Computed values

r2SCAN gives Li₂BaF₄ (I4̄2d) a mass density of 3.80 g/cm3, an E_compound − E_competing phases of 109 meV per atom and a cohesion energy of 4.75 eV atom⁻¹.

HSE06 gives PdPt2I6 (Pnnm) a calculated direct gap Eg^dir of 1.63 eV.

r2SCAN+U predicts that CoNbO4 (P2/c) has a formation energy per atom of -2.20 eV atom⁻¹.

r2SCAN predicts that Cr₂OsSi (F4̄3m) has a mass density of 10.49 g/cm3, an E_compound − E_competing phases of 63 meV per atom, a cohesion energy of 5.11 eV atom⁻¹ and a Fermi-level density of states of 0.60 per eV per atom.

r2SCAN gives ZrP₂S₆ (P4₂/m) an atomic volume of 24.5 Å3/atom.

PBE gives NaVCl3 (P6322) a formation energy per atom of -1.48 eV atom⁻¹.

r2SCAN gives LaAlGe (I4₁md) an atomic volume of 23.6 Å3/atom. As measured, it has a volume of 23.23 Å³/atom (diffraction).

PBEsol+DMFT at 600 K, paramagnetic gives LiLa₄NiO₈ (Cmmm) (double counting: following, kelvin: 600) an Eg (DMFT, paramagnetic) of 1.5 eV, a maximum single-axis long-lived local moment of the paramagnetic phase from DMFT of 1.0 Bohr magnetons and a maximum instantaneous local moment along a single axis (DMFT) of 1.32 Bohr magnetons.